Computed values

Within hybrid DFT (HSE06), hexagonal perovskite Ba5Nb4O15 is found to have a calculated direct band gap of 4.18 eV. Measurements on it find a smallest direct gap of 3.9 eV (powder, diffuse reflectance).